DFT results

Task: estimate the r²SCAN result for Ag$_{4}$Cd$_{4}$Ga$_{3}$AlTe$_{6}$Se$_{6}$ (space group P1).
Answer: crystal density 5.63 g/cm³, decomposition energy ΔE$_{d}$ (compound minus competing phases) 35 meV atom⁻¹ and cohesive energy 2.88 eV per atom

Q: What does r²SCAN give for Al$_{6}$WO$_{12}$(101) surface (space group P1) (remark: may be polar)?
A: The surface formation energy is 1.75 J/m2.

Q: What does r2SCAN+rVV10 give for Cs$_{2}$(NO$_{3}$)Cl (space group Pnma)?
A: The bulk elastic modulus is 19 GPa.

Q: What does r²SCAN give for MnP-type tungsten monophosphide(210) surface (space group Pnma)?
A: The work function Φ is 4.52 eV.

Q: What does HSE06 with spin-orbit coupling where it matters, at 300 K give for Cd$_{2}$Sn$_{2}$Sb$_{3}$As (space group C2)?
A: The density of states effective mass of holes calculated with the HSE06 hybrid functional is 0.24 m₀ and the electron density-of-states effective mass (HSE06) is 0.02 m₀.

Q: What does r2SCAN+U give for NaNi$_{3}$O$_{6}$ (space group C2/m) (remark: the magnetic order is undecided)?
A: The maximum magnetic moment on an individual atom is 0.93 μ_B, the magnetisation μ$_{0M}$ is 0.10 T and the energy of the lowest non-ferromagnetic order relative to the ferromagnetic state is 0.0 meV per magnetic atom.

Q: What does r2SCAN+rVV10 give for InTe$_{3}$ (space group Cmcm)?
A: The formation energy is -0.19 eV per atom.

Q: What does GGA-PBEsol give for Nb$_{2}$RhC(10$\bar{1}$4) surface (space group R$\bar{3}$m)?
A: The work function Φ is 4.20 eV.

Q: What does r²SCAN give for Zr$_{4}$Nb$_{4}$Ni (space group Cmc2$_{1}$)?
A: The formation energy is -0.04 eV per atom.

Task: estimate the an index that was given by hand result for Ta$_{3}$WN$_{4}$ (space group P$\bar{6}$m2) (gap: HSE06) (remark: with an index that was given by hand).
Answer: mask ΔBF between two pitches 5.5 nm, thickness for OD 3 at 193 nm 56 nm, dense-line contrast of the mask 97.4 %, real part of the film's complex refractive index at 193 nm 2.10 and film k at 193 nm 1.87

Q: What does r2SCAN+rVV10 give for HfGeSi (space group Fdd2)?
A: The mean atomic volume is 16.6 Å³/atom.

Task: estimate the G0W0 with spin-orbit coupling result for Ca2GeS4 (space group Pnma).
Answer: calculated electronic band gap 4.53 eV

Task: estimate the r²SCAN result for paramontroseite vanadium(IV) oxide (space group Pnma).
Answer: mean atomic volume 10.6 Å³/atom
When VO2 (Pnma) is measured, the volume is 11.21 Å³/atom (diffraction).

Q: What does r²SCAN give for La$_{4}$Rh$_{6}$O$_{19}$ (space group I23) (remark: the magnetic order is undecided)?
A: The magnetic moment per atom is 0.28 μB per atom.

Task: estimate the r²SCAN result for La$_{2}$Si$_{2}$As$_{2}$P$_{3}$H (space group P2$_{1}$) (temperature: 300).
Answer: maximum directional lattice thermal conductivity at 300 K from the Boltzmann transport equation with r2SCAN 7.76 W/m·K, lattice contribution to the thermal conductivity at 300 K (directional average, single isotope per element, r2SCAN + BTE) 5.14 W/m·K, proportion of heat-carrying phonon scattering due to four-phonon interactions in an r2SCAN BTE calculation at 300 K 5.5 %, phonon mean free path at which the normalized cumulative κ$_{L}$ reaches 0.5 (BTE with r2SCAN, T = 300 K) 41.9 nm, κ$_{lat}$ along the a axis at 300 K from the phonon Boltzmann equation in r2SCAN 5.26 W/m·K and b-axis κ$_{l}$ at T = 300 K obtained by solving the BTE with the r²SCAN functional 7.76 W/m·K

Task: estimate the HSE06+D3 result for molybdenum(IV) telluride (space group R3m).
Answer: formation energy -0.33 eV per atom
As measured, MoTe2 (P21/m) has a formation enthalpy of -84 kJ/mol (powder, 298.15 K, quoted from O'Hare and Hope).

Q: What does r²SCAN give for BSO$_{4}$F (space group R3)?
A: The modulus of elasticity in shear is 20 GPa and the elastic modulus is 49 GPa.

Task: estimate the HSE result for ZnGa$_{2}$SnAs$_{4}$ (space group I$\bar{4}$).
Answer: calculated E$_{g}$^dir 0.85 eV, crystal density 5.36 g/cm³ and decomposition energy ΔE$_{d}$ (compound minus competing phases) 4 meV atom⁻¹

Task: estimate the vdW-DF3-opt2 result for titanium tritelluride (space group P2$_{1}$/m).
Answer: magnetic moment per atom 0.00 μB per atom

Task: estimate the HSE result for BeB2S4 (space group P42/m).
Answer: calculated electronic band gap 3.73 eV

Q: What does HSE give for zinc germanium dinitride (space group Pca2$_{1}$)?
A: The calculated E$_{g}$^dir is 3.09 eV and the calculated E$_{g}$ (with SOC) is 3.09 eV.
Measurements on ZnGeN2 (beta-NaFeO2-type orthorhombic, Pna21) find a band gap of 3.4 eV (powder, UV-vis diffuse reflectance).

Task: estimate the r2SCAN+rVV10 result for Mn5Si3-type Y$_{5}$Si$_{3}$.
Answer: bulk elastic modulus 77 GPa

Q: What does r²SCAN give for TiNbRu$_{2}$(110) surface (space group Cmmm)?
A: The work function Φ is 3.89 eV.

Task: estimate the r²SCAN result for chalcopyrite zinc germanium diphosphide(116) surface (space group I$\bar{4}$2d).
Answer: surface formation energy 0.97 J/m2